Calculated properties

Experiment gives ScN (Fm-3m) a volume of 11.39 Å³/atom (diffraction). Within PBE, cubic scandium(III) nitride is found to have a mean atomic volume of 11.4 Å³/atom.
trigonal Ga₄PAsSb₂ (P3m1) was studied in PBEsol, where its cell parameter a equals 4.116 Å, its c lattice constant equals 13.58 Å, its volumetric mass density equals 5.237 g/cm3 and its average nearest-neighbor distance equals 2.488 Å.
PbZn4S5 (I-4m2) was studied in PBEsol, where its hole eff. mass (directional harmonic avg.) equals 0.380 m_0.
rhombohedral NiCu₂Al₂ (R3m) was studied in SevenNet-l3i5 (machine-learned potential), where its shear modulus (VRH average) equals 46.42 GPa, its Hill-averaged Young's modulus equals 126.3 GPa, its elastic constant C11 equals 234.7 GPa, its elastic constant C12 equals 144.2 GPa, its elastic constant C13 equals 93.99 GPa and its elastic constant C33 equals 228.7 GPa.
Experimentally, unstrained SiC (4H, P63mc) has a band gap of 3.2 eV (scanning tunnelling spectroscopy). 4H-carborundum (P6₃mc) (biaxially strained by +4.5% in the (0001) plane, cell otherwise fixed) was studied in GW (G0W0@PBE), where its calculated E_g equals 2.72 eV.
Within r2SCAN, monoclinic W₂GeSi₃ (P2/m) (+3.38% shear deformation between [001] and [010]) is found to have an average nearest-neighbor distance of 2.585 Å, a d_min(Ge–first shell) of 2.632 Å and a d_max from Ge to its first coordination shell of 2.726 Å.
Within PBEsol, MnBiS2Cl (C2/m) (+1% biaxial strain in the (001) plane) (remark: doubtful: the gap is so narrow that the bands may be inverted) is found to have an electron effective mass of 0.65 m_0.
Within r2SCAN+rVV10, tetragonal Ba₂AsNbO₆ (P4/mmm) (remark: doubtful) is found to have a DOS near E_F (about ±0.2 eV) of 0.068 states/eV per atom.
Within PET-MAD-S 1.6 (machine-learned potential), trigonal Hg₄SSe₃ (P3m1) is found to have a mean atomic volume of 28.9 Å³/atom.
Within PBEsol, rhombohedral InGa₂AlSe₆ (R3) ((0001) biaxial strain, ε = +1.6%) is found to have an elastic strain energy of 4.882 meV atom⁻¹ and an average in-plane normal stress (+ tensile, − compressive) of 2.235 GPa.
Within PBE, Zn2HfGeO6 (R3) is found to have an electron effective mass of 0.30 m_0.
Within PBE, tetragonal FePtNi₆ (P4/mmm) (+2% axial strain in the [110] direction) is found to have a DOS near E_F (about ±0.2 eV) of 1.260 states/eV per atom, a spin polarisation of the electronic states near the Fermi level of -66.58 %, a maximum spin magnetic moment on a single atom of 2.879 Bohr magnetons, an elastic strain energy of 3.416 meV atom⁻¹ and a stress along the uniaxial loading direction (positive for tension) of 4.488 GPa.